Computed values

r²SCAN predicts that In$_{8}$Mo$_{12}$O$_{47}$ (space group P1, no. 1) has a cell volume per atom of 18.3 A^3/atom.

r²SCAN gives alpha-niobium(IV) oxide (space group I4$_{1}$/a, no. 88) a cell volume per atom of 11.8 A^3/atom. Measurements on it find a volume of 11.59 Å³/atom (diffraction).

r²SCAN predicts that TeTi$_{7}$ (space group Fm-3m, no. 225) has a cell volume per atom of 17.4 A^3/atom.

r²SCAN+rVV10 predicts that rhombohedral elemental antimony (space group R-3m, no. 166) (NM calculation) has a cell volume per atom of 30.7 A^3/atom. Experiment gives Sb (R-3m) a volume of 29.99 Å³/atom (78 K, diffraction).

r²SCAN+rVV10 gives Ca$_{3}$Hg (space group Pnma, no. 62) a cell volume per atom of 34.5 A^3/atom.

r²SCAN+rVV10 gives SrZrTe3 (space group Pnma) a cell volume per atom of 31.9 A^3/atom.

r²SCAN predicts that Ga$_{2}$InN$_{3}$ (space group Cmc2$_{1}$, no. 36) has a cell volume per atom of 12.6 A^3/atom.

r²SCAN predicts that Cu$_{2}$Ga$_{2}$S$_{3}$Te (space group C2, no. 5) has a cell volume per atom of 20.6 A^3/atom.

r²SCAN predicts that half-Heusler NiSbZn has a cell volume per atom of 17.0 A^3/atom.

r²SCAN predicts that As$_{12}$Ge$_{8}$MoP$_{4}$Zn$_{7}$ (space group P1, no. 1) has a cell volume per atom of 22.0 A^3/atom.

r²SCAN gives CuFePd$_{2}$ (space group P4/mmm, no. 123) a cell volume per atom of 13.5 A^3/atom.

r²SCAN+rVV10 predicts that PdThTe2 (space group P3m1) has a cell volume per atom of 32.3 A^3/atom.

r²SCAN predicts that MgNa$_{6}$O$_{24}$P$_{4}$Si$_{2}$Ti$_{3}$ (space group P1, no. 1) has a cell volume per atom of 12.0 A^3/atom.

r²SCAN+rVV10 gives Rb2PtTe2 (space group Immm) a cell volume per atom of 34.3 A^3/atom.

r²SCAN+rVV10 gives BiCo$_{2}$O$_{6}$ (space group P-31m, no. 162) a cell volume per atom of 10.3 A^3/atom.

optB86b-vdW predicts that GaInS$_{3}$ (space group Cmc2$_{1}$, no. 36) has a cell volume per atom of 22.5 A^3/atom.

r²SCAN+rVV10 gives In$_{16}$MoNb$_{15}$O$_{48}$ (space group P1, no. 1) a cell volume per atom of 16.7 A^3/atom.

r²SCAN predicts that OSc$_{6}$Sn$_{2}$ (space group Fm-3m, no. 225) has a cell volume per atom of 20.0 A^3/atom.

r²SCAN gives B$_{4}$Mn$_{2}$V (space group Immm, no. 71) a cell volume per atom of 8.2 A^3/atom.

r²SCAN gives Mn15Ni16Sn (space group Fm-3m) a cell volume per atom of 12.6 A^3/atom.

r²SCAN gives Au$_{2}$HLa$_{2}$O$_{6}$ (space group P1, no. 1) a cell volume per atom of 14.5 A^3/atom.

r²SCAN predicts that B$_{2}$CeRh$_{3}$ (space group P6/mmm, no. 191) has a cell volume per atom of 13.3 A^3/atom. Experimentally, B2CeRh3 (P6/mmm) has a volume of 13.30 Å³/atom (diffraction).

r²SCAN+rVV10 predicts that Ag$_{2}$SeTe$_{2}$ (space group R-3m, no. 166) has a cell volume per atom of 25.8 A^3/atom.

r²SCAN predicts that Hf$_{3}$O$_{8}$Si (space group I-42m, no. 121) has a cell volume per atom of 10.5 A^3/atom.

r²SCAN gives N$_{8}$Zr$_{7}$ (space group P-1, no. 2) a cell volume per atom of 12.7 A^3/atom.

r²SCAN predicts that AlHfScSi$_{2}$ (space group Imm2, no. 44) has a cell volume per atom of 16.9 A^3/atom.

r²SCAN+rVV10 gives BaO$_{12}$Sr$_{3}$Ti$_{4}$ (space group P4/mmm, no. 123) a cell volume per atom of 12.0 A^3/atom.

r²SCAN+rVV10 gives Ba$_{3}$Sb$_{3}$Sc (space group R3c, no. 161) a cell volume per atom of 35.5 A^3/atom.

r²SCAN+rVV10 predicts that CsDyO$_{8}$W$_{2}$ (space group C2/c, no. 15) has a cell volume per atom of 13.5 A^3/atom.

r²SCAN+U predicts that Cr$_{3}$Mg$_{2}$O$_{8}$ (space group P6$_{3}$mc, no. 186) has a cell volume per atom of 10.4 A^3/atom.

r²SCAN predicts that Hf$_{5}$Pb$_{3}$ (space group P6$_{3}$/mcm, no. 193) has a cell volume per atom of 22.7 A^3/atom.

r²SCAN predicts that P$_{2}$Pd$_{3}$Sr (space group C2/m, no. 12) has a cell volume per atom of 17.4 A^3/atom.